Computed values

formula & space group & system & functional & remark & electron affinity (EA) [eV] & experiment \\
\hline
InAlO3(10-10) slab & P63/mmc & 8.5 Å thick layer & PBEsol+D3 & - & 4.48 & - \\
Ga3As2Sb(11-20) slab & P3m1 & 8.4 Å thick layer & LAK & - & 3.79 & - \\
LiCa4GaAs4(010) slab & Cm & 6.4 Å thick layer & PBE+D3(BJ) & - & 3.20 & - \\
theta-Al2O3(100) slab & C2/m & 22.9 Å thick layer & HSE06@PBE & - & 1.99 & Al2O3 (amorphous): electron affinity 3 eV \\
TiS3 & P21/m & two-dimensional structure, layer count 3 & HSE06 & doubtful: the run may have ended in a false, metastable or unconverged electronic or spin state & 4.77 & - \\
orthorhombic GeSe & - & two-dimensional structure, layer count 2 & LDA & - & 3.80 & GeSe (Pnma): electron affinity 4.27 eV (ionisation energy less the band gap) \\
InSb & - & (110)-cut slab, ca. 14 Å thick, outermost antimony exchanged for arsenic & PBEsol+D3(BJ) & - & 4.01 & - \\
Al3As2Bi(100) slab & I-4m2 & 10.4 Å thick layer & RPBE & - & 4.16 & - \\
Li3Al2GaO6(010) slab & C2/m & 8.5 Å thick layer & HSE06@PBE & - & 2.30 & - \\
Zn3PbSi2Cl18 & - & sheet & LDA & - & 6.43 & - \\
PbSnOF2(100) slab & Pmmn & 15.9 Å thick layer & PBE+D3 & - & 3.48 & - \\
Ruddlesden-Popper Ba2ZrO4(001) slab & - & 6.7 Å thick layer & vdW-DF-cx & - & 0.39 & - \\
orthorhombic GeS & - & two-dimensional structure, layer count 3 & LDA & - & 3.85 & GeS (Pnma): electron affinity 4.11 eV (photoemission ionisation energy minus band gap) \\
Pt2SSe3 & Pm & sheet, 2 layers & rev-vdW-DF2 & doubtful & 5.18 & - \\
wurtzite ZnS(11-20) slab & - & 3.8 Å thick layer & PBE & - & 3.21 & ZnS (cubic, F-43m): electron affinity 3.9 eV (298 K) \\
SnSi3 & Pmma & (100) surface, 8.0 Å film, hydrogen-capped & PBE & - & 3.86 & - \\
SnS2 & - & neutral S-site vacancy in a sheet, cell size N_atoms = 36 & PBEsol & - & 5.17 & - \\
3R-MoS2 & R3m & two-dimensional structure, 1 layer thick & HSE06 & doubtful: the step to a band edge, which was taken from another method's bands, may not hold here & 3.96 & MoS2 (P63/mmc): electron affinity 4 eV \\
ordered Sc0.5Al0.5N(110) slab & P4/mmm & 6.4 Å thick layer & r2SCAN+D3(BJ)-ATM & - & 1.94 & - \\
zincblende AlN(110) slab & - & 4.6 Å thick layer & HSE06 & - & 3.03 & AlN (wurtzite, P63mc): electron affinity 1.9 eV (298 K) \\
ScCu2GaO4(11-20) slab & P-3m1 & 7.7 Å thick layer & r2SCAN & - & 3.10 & - \\
ordered GaP0.25As0.25Sb0.5(010) slab & Cm & 8.3 Å thick layer & rSCAN & - & 4.05 & - \\
CdO(110) slab & F-43m & 5.4 Å thick layer & PBE & - & 4.72 & - \\
Sb2SeTe2 & - & sheet, under +1.2% of biaxial strain in its plane & LDA & - & 4.68 & - \\
Mg3SSe2(10-10) slab & P-3m1 & 9.8 Å thick layer & PBEsol & - & 3.71 & - \\
ordered Sn0.5Ge0.5S0.5Se0.5 & Pmc21 & two-dimensional structure, layer count 2 & rev-vdW-DF2 & doubtful & 4.23 & - \\
PbFCl-type YOCl(100) slab & - & 3.9 Å thick layer & PBE & - & 2.28 & - \\
Cd4ZnS2Se3 & Imm2 & (100) surface, 8.3 Å film & PBE+D3(BJ) & - & 4.16 & - \\
zincblende Si0.5Ge0.5(110) slab & - & film thickness: 3.9 Å, termination: H & LDA & - & 2.67 & - \\
ordered W0.5Mo0.5SSe & - & two-dimensional structure, +2.25% in-plane biaxial strain & PBEsol & - & 4.20 & - \\
alpha-AgGaO2(11-20) slab & - & 6.0 Å thick layer & LDA & - & 5.02 & - \\
BiSbSeTe2 & R3m & sheet, 1 layer & rev-vdW-DF2 & doubtful & 4.62 & - \\